## W2TaReS8 in P-6m2, +2% uniaxial strain along [11-20], other dimensions held
r²SCAN+D3(BJ) results
density of states within about 0.4 eV of the Fermi level: 0.307 states/eV per atom
spin polarisation near the Fermi level: 17.87 %
largest spin moment on one atom: 0.451 μB
energy relative to the unstrained cell: 4.465 meV/atom
uniaxial stress, positive in tension: 3.880 GPa

## berndtite (tin disulfide) in P-3m1, No. 164
PBE+D3(BJ) results
volume: 22.5 Å³ per atom

## rhombohedral lanthanum aluminate
MACE-MPA-0 (machine-learned potential) results
volume: 11.2 Å³ per atom
experimental value: volume 10.85 Å³/atom (diffraction)

## MnIn4 in Im-3m
PET-OMat-S (machine-learned potential) results
volume: 23.7 Å³ per atom